First-principles data

crystal; symmetry; case; functional; calculated band gap [eV]; lab value
rhombohedral tungsten(IV) sulfide; -; 2D sheet, number of layers: 1; LDA; 1.90; WS2 (R3m): optical gap 2.0 eV (nanostructure, 1 layer, 295 K, photoluminescence)
ordered Zr0.5Hf0.5O2; I-4m2, No. 119; (100) slab, 8.0 Å slab; PBE; 3.94; -
InAlP2; P3m1; -; HSE03; 2.01; Al0.5In0.5P (alloy, F-43m): smallest direct gap 2.69 eV (film, 5 K)
InAlSeTe; P3m1, No. 156; 2D sheet, 3L; PBE0@PBE; 1.84; -
ordered Cs0.5K0.5Br; P4/mmm, No. 123; -; GW (G₀W₀@PBE); 6.12; -
zinc-blende GaP; F-43m; (110) surface, 5.8 Å film; HSE06@PBE; 0.99; GaP (F-43m): band gap 2.24 eV (p-type)
In3Al2GaN6; C2/m; -; HSE06@PBE; 2.15; -
MgTe3; P-42_1m, No. 113; (100) slab, 3.9 Å slab; r²SCAN; 1.35; -
lanthanum lutetium oxide; P3m1, No. 156; (11-20) slab, 7.5 Å slab; PBE; 2.83; bulk LaLuO3 (perovskite, Pnma): optical gap 5.6 eV
α-sodium aluminum dioxide; R-3m, No. 166; -; GLLB-SC; 8.75; -
Fe2CoNi; P4/mmm, No. 123; (110) slab, 8.1 Å slab; PBEsol; 0.00; -
lead titanium oxide; Amm2, No. 38; -; HSE06; 3.40; -